First-principles data

wurtzite carborundum, -1.5% uniaxial strain along [0001]
functional: DD-RSH-CAM
calculated Eg (direct): 5.194 eV
measured: unstrained SiC (cubic, F-43m): smallest direct gap 6.0 eV (300 K)

elpasolite Cs2NaYBr6
functional: HSE06@PBE
calculated Eg (direct): 5.623 eV

Al3NP2 (No. 156), -3% biaxial strain in the (0001) plane
functional: r2SCAN
calculated Eg (direct): 0.319 eV

CsYLuF7 (No. 38)
functional: AK13
calculated Eg (direct): 8.017 eV

InGa3Te3S (No. 156), at 1 GPa
functional: GLLB-SC
calculated Eg (direct): 1.091 eV

HgGa2SeTe3 (No. 1)
functional: HSE06
calculated Eg (direct): 1.499 eV

BiSb3SeTe5 (No. 160)
functional: rVV10
remark: doubtful: the gap is so narrow that the bands may be crossed or inverted
calculated Eg (direct): 0.050 eV

Na2CuAsSe4 (No. 121), on the lattice of Na2CuAsS4
functional: HISS
calculated Eg (direct): 1.796 eV

two-layer pseudowollastonite (CaSiO3) (C2/c), +2% biaxial strain in the (001) plane, other dimensions held
functional: revPBE0
calculated Eg (direct): 7.379 eV

CsNaCdSe2 (I-4m2), on the lattice of CsNaCdS2
functional: DSH
calculated Eg (direct): 2.888 eV

In3GaAsPSb2 (No. 8), -1.5% biaxial strain in the (001) plane
functional: HISS
calculated Eg (direct): 0.514 eV
energy relative to the unstrained structure: 4.401 meV per atom
mean in-plane stress σ∥ (positive = tensile): -1.679 GPa

fluorite-type magnesium difluoride (No. 225)
functional: rMGGAC
calculated Eg (direct): 8.422 eV
measured: MgF2 (P42/mnm): band gap 12.4 eV (reflectance)

Li2GeSe2Te (No. 44), +3% biaxial strain in the (001) plane
functional: HSE06
calculated Eg (direct): 1.752 eV

GaScIn2N4 (No. 8), -1% biaxial strain in the (100) plane
functional: LDA
calculated Eg (direct): 1.681 eV

Rb2Li2SeTe (No. 99)
functional: PBEsol
calculated Eg (direct): 2.271 eV

AgIn2AsS2 (No. 119), at 4 GPa
functional: PBE0
calculated Eg (direct): 1.581 eV